Compound & Space group & Theory & Gap slope with pressure [meV/GPa] & Calculated gap slope with log volume [eV] & Calculated least direct gap slope with log volume [eV] & Hydrostatic bulk modulus [GPa] & experiment \\
\hline
Bi6MoO12 & R-3 & DFT-r2SCAN & -48.2 & 3.25 & 3.27 & 67.4 & - \\
tetragonal Rb$_{4}$TlCl$_{5}$ & I4/m & r²SCAN+rVV10 & -44.7 & 0.88 & 0.85 & 19.8 & - \\
triclinic Ba$_{2}$Al$_{3}$O$_{6}$F & P$\bar{1}$ & DFT-r2SCAN & 72.3 & -5.89 & -6.22 & 81.4 & - \\
cubic BaCaZnSn & F$\bar{4}$3m & DFT-r2SCAN & -44.2 & 1.40 & 0.88 & 31.7 & - \\
trigonal WMo$_{3}$Se$_{2}$S$_{6}$ & P3m1 & r²SCAN+rVV10 & -28.4 & 1.15 & -1.70 & 40.4 & - \\
beta-bismuth triborate & - & DFT-r2SCAN & 43.9 & -4.20 & -5.30 & 95.6 & BiB3O6 (C2): bulk modulus 38 GPa (high-pressure powder XRD) \\
triclinic C$_{25}$H$_{25}$BrO$_{5}$ & P1 & r²SCAN+rVV10 & -72.3 & 0.66 & 0.64 & 9.1 & - \\
monoclinic YAl$_{3}$O$_{6}$ & C2/c & DFT-r2SCAN & 41.7 & -7.09 & -7.49 & 170 & - \\